CaCd2P2 (P-3m1): theory against experiment

Volume
- expt.: 22.28 Å³/atom (diffraction)
- calculated, PBEsol+D3(BJ): 20.94 Å³/atom
- calculated, MACE-MPA-0 (machine-learned potential): 22.99 Å³/atom
- calculated, r²SCAN: 22.43 Å³/atom
- calculated, HSE06: 22.46 Å³/atom
- calculated, PET-OMAD-S (machine-learned potential): 21.65 Å³/atom
- calculated, AFQMC on the volume (with the RPA's size correction and r²SCAN+rVV10's curve): 22.06 Å³/atom
- calculated, PBEsol: 21.7 Å³/atom
- calculated, PBE: 22.73 Å³/atom
- calculated, SevenNet-0 (machine-learned potential): 22.86 Å³/atom
- calculated, LDA: 20.92 Å³/atom
- calculated, PBE+D3(BJ): 21.77 Å³/atom
- calculated, AFQMC on the volume (with the RPA's size correction): 22.07 Å³/atom
- calculated, PET-MAD-S 1.6+D3(BJ) (machine-learned potential): 21.93 Å³/atom
- calculated, r²SCAN-L: 22.47 Å³/atom

Band gap
- expt.: 1.58 eV (powder, photoluminescence)
- calculated, TPSS: 0.99 eV
- calculated, DSH: 1.49 eV
- calculated, BEEF-vdW: 0.90 eV
- calculated, PBE: 0.82 eV
- calculated, HSE06 with spin-orbit coupling: 1.63 eV
- calculated, LDA: 0.81 eV
- calculated, PBEsol: 0.89 eV
- calculated, GLLB-SC: 1.78 eV
- calculated, LAK: 1.82 eV
- calculated, an optimally tuned hybrid with spin-orbit coupling: 1.54 eV
- calculated, GW (G₀W₀@PBE): 1.44 eV
- calculated, r²SCAN: 1.34 eV
- calculated, HSE06: 1.64 eV
- calculated, r²SCAN-L: 1.17 eV

Density
- expt.: 4.87 g/cm³ (CaAl2Si2 type, X-ray density, X-ray diffraction)
- calculated, PBEsol: 5.002 g/cm³
- calculated, r²SCAN: 4.84 g/cm³
- calculated, HSEsol: 4.99 g/cm³
- calculated, r²SCAN+rVV10: 4.91 g/cm³
- calculated, BEEF-vdW: 4.69 g/cm³
- calculated, HSE06: 4.83 g/cm³
- calculated, PBE: 4.764 g/cm³